DFT results

With r2SCAN+U, we obtain for Cl6 Co1 Pd2 in No. 162 a computed band gap of 1.31 eV.
With HSE06, we obtain for F3 Hg1 Rb1 in No. 123 a computed band gap of 3.62 eV.
With HSE06, we obtain for TlCaI3 in Pnma a computed band gap of 4.13 eV.
With PBE, we obtain for As2 Cu1 Y1 in No. 129 a computed band gap of 0.00 eV.
With an optimally tuned hybrid with spin-orbit coupling, we obtain for CsCl-type thallium chloride a computed band gap of 2.85 eV. In experiments on it, the band gap is 3.2 eV (single crystal, luminescence excitation spectra).
Calculations on Ge1 Ta2 Te4 in No. 15 with r2SCAN yield a computed band gap of 0.00 eV.
With HSEsol, we obtain for Cs4RbBr5 in P4/mmm a computed band gap of 5.53 eV.
Calculations on F8 Mn1 Sb1 in No. 15 with r2SCAN+U+rVV10 yield a computed band gap of 2.35 eV.
With r2SCAN+rVV10, we obtain for Eu1 Pb3 S4 in No. 65 a computed band gap of 0.00 eV.
With r2SCAN+rVV10, we obtain for Ac2 Rb2 Te5 Zn1 in No. 12 a computed band gap of 2.04 eV.
With r2SCAN+U, we obtain for Cr2 Li3 O6 Ti1 in No. 12 a computed band gap of 1.27 eV.
With PBE, we obtain for Ta4Pt5Sn5 in I-4 a computed band gap of 0.96 eV.
With HSE06, we obtain for rubidium tetrabromoaurate in No. 15 a computed band gap of 2.43 eV.
Calculations on K2MnO3 in Cmcm with r2SCAN+U yield a computed band gap of 1.44 eV.
With HSE06, we obtain for BaCdTe2 in I4/mcm a computed band gap of 1.83 eV.
With HSE06, we obtain for Ag1 Au1 S1 in No. 67 a computed band gap of 2.64 eV.